| Crystal | Space group | System | Theory | Volume [Å³/atom] | measured |
|---|---|---|---|---|---|
| ZrTiO4 | I-4m2 | +0.8% biaxial strain in the (001) plane | rigid-ion Morse (force field) | 13 | - |
| Ca<sub>2</sub>CuO<sub>2</sub>Cl<sub>2</sub> | I4/mmm | - | SevenNet-0 (machine-learned potential) | 17 | volume 15.99 Å³/atom (diffraction) |
| iron germanide FeGe<sub>2</sub> | Fmmm | biaxial ε<sub>∥</sub> = +1%, (001) plane | CHGNet 0.3.0 (machine-learned potential) | 15 | - |
| K2NaBiF6 | P4/mmm | - | PET-OMAD-S (machine-learned potential) | 19 | - |
| AgGaSeTe | P3m1 | ε_[0001] = -2.4%, uniaxial | DFT (PBEsol) | 22 | - |
| tin germanide SnGe | I-4m2 | - | DFT (PBE) | 24 | - |
| sodium chromium oxide NaCrO<sub>2</sub> | C2/m | ε_[001] = +3%, uniaxial | MACE-MPA-0 (machine-learned potential) | 11 | - |
| cadmium mercury zinc sulfide Cd<sub>2</sub>HgZn<sub>3</sub>S<sub>6</sub> | P3m1 | - | DFT (PBEsol) | 22 | - |
| CdZnGe<sub>2</sub>O<sub>6</sub> | R3 | - | AM05 | 11 | - |
| lanthanum gadolinium boride LaGdB<sub>12</sub> | Fm-3m | ε_[110] = +1%, uniaxial | DFT (PBEsol) | 10 | - |
| PbCl2-type ThO<sub>2</sub> | - | - | DFT (PBEsol) | 13 | ThO2 (Fm-3m): volume 14.63 Å³/atom (diffraction) |
| tungsten molybdenum nitride W<sub>3</sub>Mo<sub>5</sub>N<sub>8</sub> | P-3m1 | at 3 GPa | r2SCAN meta-GGA | 10 | - |